crystal & space group & system & experiment & method & remark & volume per atom [A^3/atom] \\
\hline
CoIn$_{2}$Sc$_{3}$ & P4/mmm & -2.4% isotropic strain within the (110) plane & - & BEEF-vdW & - & 19.8 \\
MoPtTi$_{2}$ & Fm-3m & - & - & TM & - & 15.2 \\
LaLuCo2Si2 & Imma & +1.2% uniaxial strain along [100] & - & PET-OMat-S (machine-learned potential) & doubtful: it relaxed to a cell whose proportions differ from the given one's by over 8% & 18.3 \\
Ba$_{2}$CrNbOS$_{5}$ & I4mm & - & - & HSE06 & not the ground state; doubtful: it relaxed to a cell whose proportions differ from the given one's by over 8% & 22.1 \\
AlGaSe$_{5}$ & I-4 & - & - & LDA & - & 23.3 \\
TaTi5C3N3 & P4mm & - & - & LDA & - & 9.6 \\
HgZn3S4 & P-4m2 & - & - & LDA & - & 19.9 \\
lithium hexafluorotantalate & Fm-3m & - & - & LDA & - & 14.1 \\
Co3NiRu4 & Im-3m & - & - & mBEEF & doubtful & 12.3 \\
2H-NbSe2 & P63/mmc & - & volume 21.44 Å³/atom (diffraction) & GFN1-xTB (tight binding) & - & 17.8 \\
Mg$_{2}$PSb$_{3}$Si$_{2}$ & C2 & - & - & MACE-MPA-0 (machine-learned potential) & - & 27.8 \\
hafnium monosilicide & Cmcm & - & HfSi (Pnma): volume 16.97 Å³/atom (diffraction) & PBEsol & - & 16.6 \\